Q: What does DFT (r2SCAN) give for trigonal Hf₇C₅Cl₄ (P3̄m1)?
A: The theoretical density is 9.31 g/cc, the energy above the lowest-energy combination of other phases is 6 meV atom⁻¹, the cohesive energy E_c is 6.95 eV/atom and the N(E_F) is 0.15 per eV per atom.

Q: What does r²SCANh give for monoclinic Al₂Mg₄Te₇ (C2)?
A: The V/N is 33.3 Å^3/atom.

Q: What does rev-vdW-DF2 give for rhombohedral SnHf₂B₂ (R3̄m)?
A: The theoretical density is 11.28 g/cc, the energy above the lowest-energy combination of other phases is 64 meV atom⁻¹ and the N(E_F) is 0.33 per eV per atom.

Q: What does DFT (r2SCAN) give for orthorhombic Zn₂CdTeIBr₃ (Imm2)?
A: The G is 7 GPa and the elastic modulus is 18 GPa.

Q: What does r²SCAN+rVV10 give for monoclinic PbRb₂Ge (C2)?
A: The G is 6 GPa and the elastic modulus is 17 GPa.

Q: What does DFT (r2SCAN) give for Cu9Zn2Si2 (I-43m)?
A: The imaginary part of the interband dielectric function averaged over 800–2500 nm is 68.1, the volume-normalized absorption cross-section of a small spherical particle in water, averaged over λ = 700–1350 nm is 3.3 μm² per μm³ and the volume-normalized absorption cross-section of a small spherical particle in water, averaged over λ = 400–700 nm is 15.7 μm² per μm³.

Q: What does DFT (r2SCAN) give for tetragonal ordered GaSb₀.₅P₀.₅ (I4̄2d) (temperature: 600, carriers: electrons, doping: 19)?
A: The electron POP scattering rate at 600 K (undoped crystal) is 16.6 per ps, the CBM deformation potential E_def is 4.2 eV and the electronic contribution to the dielectric constant as entered in AMSET is 12.1.

Q: What does strained cells' levels (r²SCAN, without spin-orbit coupling) give for SrCuP3 (P212121) (temperature: 600, bands: hse06, carriers: holes, doping: 19)?
A: The deformation potential E_def of the valence band is 1.2 eV.

Task: estimate the DFT (r2SCAN) result for monoclinic BeSi₂O₅ (P2/c).
Answer: V/N 11.6 Å^3/atom

Q: What does Boltzmann equation in PET-MAD, on a structure that the potential relaxed and DFT didn't give for cubic ordered Sr₀.₂₅Ca₀.₇₅S (Pm3̄m) (temperature: 300)?
A: The average κ_L at 300 K (MLIP, BTE) is 11.15 W m-1 K-1, the largest principal value of the lattice thermal conductivity tensor at 300 K (machine learning interatomic potential, phonon BTE) is 11.15 W m-1 K-1, the LTC in the most thermally resistive direction at 300 K from the phonon Boltzmann equation with MLIP force constants is 11.15 W m-1 K-1, the ratio of largest to smallest principal lattice thermal conductivity at 300 K from the phonon Boltzmann equation with a machine-learnt potential is 1.00, the direction-averaged LTC in the isotopically pure limit at 300 K (MLP-based phonon BTE) is 11.39 W m-1 K-1 and the mean relative phonon linewidth at 300 K (BTE, machine-learning potential) is 1.17 %.

Task: estimate the r²SCAN+U result for cubic Cr₄CoZnO₈ (F4̄3m) (remark: the magnetic order is undecided).
Answer: maximum local magnetic moment 2.49 Bohr magnetons, magnetization 0.00 T and E(lowest non-FM order) − E(FM) -37 meV per magnetic atom

Task: estimate the hybrid DFT (HSE06) result for Tl2SiF6 (P-3m1).
Answer: calculated E_g^dir 6.32 eV and calculated electronic band gap E_g with SOC included 5.99 eV

Task: estimate the the bands' velocities (r²SCAN, with PBEsol's spin-orbit correction) result for ZrSi2-type hafnium disilicide (spin-orbit: if heavy).
Answer: intraband plasma energy at the r2SCAN level 3.85 eV
Measurements on it find a plasma energy of 1.5 eV (Drude parameters from optical data collated by Nava et al.).

Q: What does DFT (r2SCAN) give for the (10-11) surface of Sc2H2S (P63/mmc)?
A: The surface energy σ is 1.34 J m-2.

Task: estimate the Boltzmann equation in PET-MAD, on a structure that the potential relaxed and DFT didn't result for monoclinic BiCsSb (C2/m) (temperature: 300).
Answer: κ_C/(κ_P + κ_C) at 300 K (phonon BTE, ML potential) 15.84 %, relative weight of the four-phonon channel in the scattering of phonons that carry heat, from MLIP-based Boltzmann transport at 300 K 22.2 %, κ-weighted median phonon MFP (MLIP, BTE, 300 K) 3.6 nm, κ_L along a at 300 K (MLIP, BTE) 0.39 W m-1 K-1, phononic thermal conductivity κ_ph parallel to the crystallographic b axis at 300 K from the BTE with a machine learning potential (MLP) 0.54 W m-1 K-1 and c-axis phonon thermal conductivity κ_ph at T = 300 K (Boltzmann transport equation, MLFF) 0.40 W m-1 K-1

Q: What does DFT (r2SCAN) give for trigonal AlMgKP₂ (P3m1) (temperature: 300)?
A: The phonon thermal conductivity κ_ph in the direction where it is highest, from the Boltzmann equation with r2SCAN at 300 K is 7.64 W m-1 K-1, the isotropic average of the lattice thermal conductivity tensor at 300 K without isotopic disorder (phonon Boltzmann equation, r2SCAN meta-GGA) is 6.01 W m-1 K-1, the four-phonon scattering fraction for heat-carrying modes at 300 K from the Boltzmann transport equation with r2SCAN is 8.9 %, the cutoff MFP giving half of the total lattice thermal conductivity at 300 K by the BTE with the r2SCAN meta-GGA is 21.4 nm, the lattice contribution to the thermal conductivity along a at 300 K (Boltzmann transport, r2SCAN functional) is 7.64 W m-1 K-1 and the lattice thermal conductivity along the b axis at 300 K (BTE, r2SCAN) is 7.64 W m-1 K-1.

Q: What does r²SCAN+U give for triclinic CuZn₂As₂O₈ (P1̄)?
A: The phonon mean free path at 50% cumulative lattice thermal conductivity at 300 K (BTE, r2SCAN+U) is 35.0 nm and the four-phonon contribution to the total scattering rate of heat-carrying phonons at 300 K (BTE, r2SCAN+U) is 8.2 %.

Q: What does r²SCAN+rVV10 give for cubic PbTlCs₂F₆ (Fm3̄m)?
A: The ħω_p,a is 2.23 eV, the b-axis plasma frequency is 2.23 eV, the c-axis plasma frequency is 2.23 eV and the largest principal value of the plasma frequency tensor is 2.23 eV.

Task: estimate the r²SCAN+U, with Gd³⁺ and U = 5 eV result for monoclinic Nb₂AlGdO₆ (C2/m) (U: 5, valence: 3).
Answer: top of the occupied 4f states (r2SCAN+U) -8.0 eV and energy position of the first unoccupied 4f state from r²SCAN+U 3.8 eV

Q: What does DFT (r2SCAN) give for monoclinic Sc₄Ca₂SiSe₅ (P2/m)?
A: The V/N is 22.1 Å^3/atom.

Q: What does DFT (r2SCAN) give for trigonal ScCaTe₂ (P3̄m1)?
A: The calculated E_g is 0.00 eV.

Q: What does hybrid DFT (HSE06) give for tetragonal Bi₂Dy₂Pr₂O₈BrCl (P4mm)?
A: The theoretical density is 7.33 g/cc and the energy above the lowest-energy combination of other phases is 45 meV atom⁻¹.

Q: What does r²SCAN+U give for monoclinic FeLaGe₂O₇(1 0 2̄) (P2₁/c)?
A: The surface energy σ is 1.00 J m-2.

Q: What does DFT (r2SCAN) give for Ag3Cd2In (P2/c)?
A: The V/N is 19.2 Å^3/atom.

Task: estimate the r²SCAN+rVV10 result for orthorhombic AcTe₂S (Cmcm).
Answer: magnetic moment 0.00 μB per atom

Task: estimate the vdW-DF3-opt2 result for rhombohedral As₃Te₂ (R3̄m).
Answer: magnetic moment 0.00 μB per atom

Task: estimate the Meep, on r²SCAN+D4 result for Hf4AsN4Br2 (R-3m).
Answer: wire-grid polarisation extinction ratio for 248 nm light 48.9 dB and 248 nm transmittance as a wire-grid polarizer 40 %

Task: estimate the r²SCAN+rVV10 result for rhombohedral OF₉P (R3).
Answer: formation energy per atom -1.48 eV/atom

Task: estimate the DFT (PBEsol) result for monoclinic Bi₇TaH₂ (C2/m).
Answer: theoretical density 9.93 g/cc, energy above the lowest-energy combination of other phases 59 meV atom⁻¹ and N(E_F) 0.20 per eV per atom

Q: What does DFT (r2SCAN) give for cubic Ge₇Te₈(1 1 1) (Fm3̄m)?
A: The vacuum work function is 4.83 eV.

Task: estimate the DFT (r2SCAN) result for orthorhombic ordered Hf₀.₅Ti₀.₅O₂ (P2₁2₁2₁).
Answer: magnetic moment 0.00 μB per atom

Task: estimate the DFT (r2SCAN) result for cubic germanium nitride (Ge₃N₄) (P4̄3m).
Answer: compression modulus 174 GPa
Experimentally, Ge3N4 (γ, Fd-3m) has a bulk modulus of 296 GPa.